- orthorhombic Al3Ir2La [Cmcm, no. 63], La_{Ir}× defect, 24-atom host supercell, chemical potentials taken from the elemental phases: r²SCAN formation energy 4.3 eV
- delta-Al3Ni2 [P-3m1, no. 164], Sn_{Al} defect (11-fold site), substitution level 1/18: GGA-PBEsol substitution energy 0.5 eV
- tetragonal PtTa5W4 [P4/mmm, no. 123], (101) face, d_slab = 12.7 Å: HSE12 work function 3.9 eV
- monoclinic FrTe2V [C2/c, no. 15]: v2-sregTM largest spin moment on one atom 1.935 μB
- CaY3, (0001) film, about 11 Å thick ({0001} on the underlying hexagonal axes), with La for the outermost Ca: LDA+SOC work function 3.5 eV
- monoclinic FeNbO4 [C2/m, no. 12], S_{O} defect (site 2 of 4), substitution level 1/24: GGA-PBEsol (remark: not the ground state) net spin moment of the cell 28 μB, largest spin moment on one atom 3.804 μB
- orthorhombic CuSc2Y [Cmcm, no. 63], (110) face, d_slab = 4.2 Å: HSE density of states within about 0.2 eV of the Fermi level 1.238 states/eV per atom
- tetragonal AlNiRh2 [P4/mmm, no. 123], N_{i}× defect, 32-atom host supercell, chemical potentials taken from the elemental phases: PET-OMat-S (machine-learned potential) formation energy 1.2 eV
- tetragonal InRu2Sn [P4/mmm, no. 123]: r²SCAN+D3(BJ)-ATM density of states within about 0.4 eV of the Fermi level 0.477 states/eV per atom
- TiMoGe4 [C2/m], neutral Mo vacancy, 36-atom cell: HSE density of states within about 0.4 eV of the Fermi level 0.360 states/eV per atom
- HMnCl3, In substituting for Mn in a sheet, 1 in 6: HSE12 (remark: not the ground state; doubtful) ionization potential 6.1 eV
- hexagonal C2InSnTi4 [P-6m2, no. 187], (11-20) face, d_slab = 4.7 Å: GGA-PBEsol surface energy 2.3 J/m2
- tetragonal NiO6Sr2W [I4/m, no. 87]: r²SCAN largest spin moment on one atom 1.687 μB [experiment: ordered moment = 1.9 μB (for Ni, give or take 0.2, at 1.5 K, by neutron diffraction, on a powder)]
- BaPPd, (11-20) thin film, thickness: approx. 8 Å, indexing: ordered cell: GGA-PBEsol work function 3.2 eV
- monoclinic Au5Ta [C2/m, no. 12], (110) face, d_slab = 11.1 Å: EAM (force field) surface energy 1.2 J/m2
- hexagonal InPd2Sr [P63/mmc, no. 194], (10-10) face, d_slab = 4.0 Å: MS1 (remark: doubtful) work function 2.8 eV